HSE06 gives Ta6C5 (C2/m) a formation energy of -0.8 eV/atom.
PET-MAD-S 1.6 (machine-learned potential) predicts that BaSrMg₄In₂Ga₂ (Amm2, no. 38) has a formation energy of -0.4 eV/atom.
BEEF-vdW predicts that Lu₂TaNbSe₈ (P2, no. 3) has a formation energy of -1.0 eV/atom.
r2SCAN gives famatinite Cu₃SbS₄ (I4̄2m, no. 121) a formation energy of -0.3 eV/atom. Measurements on Cu3SbS4 (I-42m) find a formation enthalpy of -248 kJ/mol (powder, 298 K, EMF).
r2SCAN+rVV10 predicts that Ba3SeO6 (R-3) has a formation energy of -2.3 eV/atom.
HSE06+D3(BJ) predicts that AgAuS₂ (C2/m, no. 12) has a formation energy of -0.1 eV/atom.
r2SCAN gives Cu₆Zn₂N (P4/mmm, no. 123) a formation energy of 0.1 eV/atom.
HSE06 predicts that Cs2SrMnI6 (Fm-3m) has a formation energy of -1.6 eV/atom.
PET-MAD-S 1.6 (machine-learned potential) predicts that MgScCuP₂ (P3m1, no. 156) has a formation energy of -1.0 eV/atom.
HSE06 gives AuBiIn (F4̄3m, no. 216) a formation energy of -0.1 eV/atom.
SevenNet-l3i5 (machine-learned potential) predicts that CaLa₂PtO (P4/mmm, no. 123) has a formation energy of -1.5 eV/atom.
HSE06 gives NaBaYWO6 (F-43m) a formation energy of -2.8 eV/atom.